DFT results

K3La4NaO8 in No. 160 by DFT-r2SCAN → net magnetization 0.00 μ_B/atom
AlFe4HSiTi2 in No. 47 by DFT-r2SCAN → ρ_calc 6.52 g/cc, formation energy ΔE_cp relative to the most competing phases 100 meV per atom, atomisation energy per atom 4.63 eV atom⁻¹, Fermi-level density of states 0.02 per eV per atom
(10-12) AlBiTe2 surface in No. 164 by r2SCAN+rVV10 (remark: perhaps lowered by a distortion) → surface energy per unit area 0.25 J/m2
wurtzite gallium arsenide in No. 186, H interstitial (H_i) by the study of a defect (r2SCAN, against HSE06's band edges) → defect formation energy (DFE) with E_F at the center of the band gap, under defect-favoring growth conditions 2.26 eV
BiCs3Se4 in No. 14 by r2SCAN+rVV10 → calculated E_g 1.76 eV
Ba4Mn4MoO28P7 in No. 1 by r2SCAN+U, without spin-orbit coupling, at 300 K → electron DOS mass 15.23 m₀, hole density-of-states effective mass 15.67 m₀
Li2WO4 (lithium tungstate) in No. 122 by DFT-r2SCAN → mean atomic volume 12.5 Å³/atom; vs measured: Li2WO4 (C2/c): volume = 10.36 Å³/atom (diffraction)
Ge4In2Ir4Sr in No. 121 by DFT-HSE06 → net magnetization 0.00 μ_B/atom
O5SrTi2 in No. 59 by DFT-HSE06 → net magnetization 0.00 μ_B/atom
(011) BiO28Ta3Y12 surface in No. 3 by DFT-r2SCAN (remark: may be polar) → surface energy per unit area 1.25 J/m2
(10-12) C2LuRe surface in No. 194 by DFT-r2SCAN → surface energy per unit area 1.97 J/m2
B16CaY7 in No. 191 by DFT-r2SCAN → net magnetization 0.00 μ_B/atom